Simulation summary

tungsten sulfoselenide [P-6m2, hexagonal]; GFN1-xTB (tight binding); calculated smallest direct gap: 1.792 eV; vs lab value: WSeS (alloy, P63/mmc): optical gap = 1.77 eV (1 layer, micro-photoluminescence peak)
CsCdClI2 [Pmmm, orthorhombic], (010) biaxial strain, ε = +1%; r2SCAN+D3(BJ); calculated smallest direct gap: 2.242 eV
zinc(II) oxide, [11-20] axis strained uniaxially by -0.5%; PBE0@PBE; calculated smallest direct gap: 3.274 eV; vs lab value: unstrained ZnO (P63mc): band gap = 3.4 eV
Ga5AlP6 [Cm, monoclinic], (001) biaxial strain, ε = +1%; PBE0@PBE; calculated smallest direct gap: 3.000 eV
W3MoS2Se6 [Pm]; PBE; calculated smallest direct gap: 1.145 eV
tin carbide [P63mc, hexagonal]; revTPSS; calculated smallest direct gap: 0.636 eV
In2AlN3 [Imm2, orthorhombic], uniaxial strain ∥ [001]: -3.6%, transverse dimensions constant; HSE06@PBE; calculated smallest direct gap: 1.780 eV
LiBaAs [P-6m2, hexagonal]; PBE0; calculated smallest direct gap: 1.911 eV
BiAlO3 [Imma, orthorhombic]; r²SCAN; calculated smallest direct gap: 2.239 eV
CdI2-type magnesium bromide; GW (G0W0@PBE); calculated smallest direct gap: 6.436 eV; vs lab value: band gap = 8.2 eV
YScIn2N4 [Fmmm, orthorhombic], [010] axis strained uniaxially by +3%; LDA; calculated smallest direct gap: 1.161 eV
MoSSe [P-6m2, hexagonal]; PBE; calculated smallest direct gap: 0.849 eV